We ran HISS on CaGeO3 perovskite [Pnma] and found that its calculated widest gap near the Fermi level is 5.086 eV and its calculated gap between filled and empty levels is 5.086 eV.
When cobalt incorporated on the germanium sublattice in Zr3GeO8 [I-42m] (1 in 4) is calculated with r2SCANh, the calculated widest gap near the Fermi level is 2.034 eV, the calculated gap between filled and empty levels is 2.034 eV, the net spin moment of the cell is 5 μB and the largest spin moment on one atom is 3.245 μB.
When Sb substituting for Sn in TiSnS4 [P2221] (1 in 4) is calculated with LAK, the calculated widest gap near the Fermi level is 0.996 eV and the calculated gap between filled and empty levels is 0.000 eV.
We ran GW (G0W0 from PBE) on Sn5Mg3O8 [P4mm] and found that its calculated widest gap near the Fermi level is 1.725 eV and its calculated gap between filled and empty levels is 1.725 eV.
We ran optB88-vdW on a neutral vacant antimony site in ScMg2SbO6 [R3] (40-atom cell) and found that its calculated widest gap near the Fermi level is 2.937 eV and its calculated gap between filled and empty levels is 0.126 eV.
Measurements on undoped GeO2 (rutile, P42/mnm) find a band gap of 4.6 eV (single crystal, spectroscopic ellipsometry). We ran HSE06 on lithium incorporated on the germanium sublattice in alpha-PbO2-type GeO2 [Pbcn] (1 in 8) and found that its calculated widest gap near the Fermi level is 1.934 eV, its calculated gap between filled and empty levels is 0.194 eV, its net spin moment of the cell is 3 μB and its largest spin moment on one atom is 0.751 μB.
We ran HSE06 on a neutral O vacancy (next to 1 Ge, 1 Hf and 1 Si) in Hf2GeSiO8 [Cmmm] (24-atom cell) and found that its calculated widest gap near the Fermi level is 2.901 eV and its calculated gap between filled and empty levels is 2.901 eV.
We ran r2SCAN on aluminum incorporated on the silicon sublattice (site 2 of 2) in ordered Sn1.5Si1.5N4 [C2] (1 in 6) and found that its calculated widest gap near the Fermi level is 1.663 eV and its calculated gap between filled and empty levels is 0.000 eV.